DFT results

Formula, Symmetry, System, Functional, Remark, Result, lab value
full-Heusler AlFeCo2, -, -, vdW-DF2, -, "near-Fermi-level density of states (DOS, window half-width ≈ 0.4 eV) 0.573 states/eV per atom; spin polarization near the Fermi level -27.90 %; largest local magnetic moment (spin contribution) 2.639 μ_B", "CoFe0.5Al0.5 (Pm-3m): ordered moment 2.68 μB (film, 10 nm, for Fe, 300 K, XMCD sum rules)"
AlCoGe, P4/nmm, -, DFT-r2SCAN, -, V/N 14.6 Å³ per atom, -
Pb2MgS3, Immm, -, DFT-HSE06, -, calculated energy band gap 1.17 eV, -
VCr4Te8, P-3m1, -, TM, -, "near-Fermi-level density of states (DOS, window half-width ≈ 0.4 eV) 0.488 states/eV per atom; spin polarization near the Fermi level 63.83 %; largest local magnetic moment (spin contribution) 2.976 μ_B", -
In3AuCo, P3m1, -, r2SCAN+rVV10, -, V/N 19.2 Å³ per atom, -
Mo2VTi2(0001) surface, R-3m, t_film = 9.0 Å, DFT-r2SCAN, -, average nearest-neighbour interatomic distance 2.561 Å; height difference between the highest and lowest nuclei in the film 7.766 Å; minimum distance between any two atoms 2.515 Å, -
ZnCa3, Pnma, -, OFR2, doubtful: it includes the strain energy of another functional's geometry, formation energy per atom -0.11 eV/atom, -
Hf3Se, Cmcm, -, DFT-PBEsol, -, V/N 19.5 Å³ per atom, -